DFT results

PBE run on KLiTa₂O₆ (R32, #155) finished: ΔEf = -2.77 eV per atom
SevenNet-0 (machine-learned potential) run on Fe₅CoPtNi (P4/mmm, #123) finished: ΔEf = -0.07 eV per atom
PBE run on Sn3Zn2O5 (R-3m) finished: ΔEf = -0.89 eV per atom
vdW-DF run on PdPtSi (P-62m, #189) (remark: doubtful: it includes the strain energy of another functional's geometry) finished: ΔEf = -0.47 eV per atom
PET-OMat-S (machine-learned potential) run on TiV2 (Fd-3m) finished: ΔEf = 0.07 eV per atom
revPBE run on Mn4ZnO8 (C2/m) finished: ΔEf = -1.66 eV per atom
PET-OMat-S (machine-learned potential) run on TlGa₂Sb₃ (I-4m2, #119) finished: ΔEf = -0.03 eV per atom
PET-OMAD-S (machine-learned potential) run on AuSn (P3m1, #156) finished: ΔEf = 0.00 eV per atom; vs measured: AuSn (nickel arsenide structure, P63/mmc): formation enthalpy = -31 kJ/mol
PBEsol run on Zr₅Al₂C₃ (R-3m, #166) finished: ΔEf = -0.77 eV per atom
MACE-MPA-0 (machine-learned potential) run on SnSiO₄ (I4₁/amd, #141) finished: ΔEf = -2.23 eV per atom
PET-OMat-S (machine-learned potential) run on In₂Ga₄P₃As₃ (P3m1, #156) finished: ΔEf = -0.28 eV per atom
r2SCAN run on MAX-phase Nb₂CGe finished: ΔEf = -0.63 eV per atom
PBE run on cubic zinc(II) sulfide finished: ΔEf = -0.92 eV per atom; vs measured: formation enthalpy = -206 kJ/mol, or -1.068 eV/atom (sphalerite, 298 K)
r2SCAN run on WV₆N₇ (R-3, #148) finished: ΔEf = -1.01 eV per atom
r²SCAN+D3(BJ)-ATM run on Al₂NP (P3m1, #156) finished: ΔEf = -0.57 eV per atom
RPBE run on BaVO₂S (P4/mmm, #123) (remark: doubtful) finished: ΔEf = -1.96 eV per atom
SevenNet-l3i5+D3(BJ) (machine-learned potential) run on AlGa₄PAs₄ (Cm, #8) finished: ΔEf = -0.36 eV per atom
PBE+U run on Sb2Ni2Ga2O9 (Pbam) finished: ΔEf = -1.65 eV per atom
r²SCAN+rVV10 run on SnMgO2 (P4mm) finished: ΔEf = -1.93 eV per atom
SevenNet-0 (machine-learned potential) run on copper gallium oxide (R3m, #160) (remark: doubtful: it includes the strain energy of another functional's geometry) finished: ΔEf = -1.09 eV per atom
PBE run on CaY₂Ge₂ (P4/mbm, #127) finished: ΔEf = -0.75 eV per atom
MACE-MPA-0 (machine-learned potential) run on Mo2AsP (P-6m2) finished: ΔEf = -0.45 eV per atom
r2SCAN run on LiCdC12 (P6/mmm) (remark: doubtful: it relaxed to a cell whose proportions differ from the given one's by over 8%) finished: ΔEf = -0.05 eV per atom
SevenNet-0 (machine-learned potential) run on Cs₄GaNbCl₁₂ (R-3m, #166) finished: ΔEf = -1.68 eV per atom
LDA run on ferruccite (sodium fluoborate) finished: ΔEf = -3.15 eV per atom; vs measured: formation enthalpy = -1844.7 kJ/mol (298 K)
PBEsol run on barium titanium sulfide (Amm2, #38) finished: ΔEf = -1.69 eV per atom
PBEsol run on Hg7S4Se3 (R3m) finished: ΔEf = -0.18 eV per atom
rSCAN run on InSbS₃, freestanding sheet (remark: doubtful: it includes the strain energy of another functional's geometry) finished: ΔEf = -0.48 eV per atom
PBE run on SnZn₄S₅ (I-4m2, #119) finished: ΔEf = -0.64 eV per atom
SCAN run on LaZn₂ (Imma, #74) (remark: doubtful: it includes the strain energy of another functional's geometry) finished: ΔEf = -0.43 eV per atom; vs measured: formation enthalpy = -101 kJ/mol (give or take 0.061, at 298 K, by solution calorimetry in tin)
SevenNet-0 (machine-learned potential) run on YIn₃O₆ (R3, #146) finished: ΔEf = -2.08 eV per atom
PET-OMat-S (machine-learned potential) run on tantalum tetratelluride (P4/mcc, #124) finished: ΔEf = -0.27 eV per atom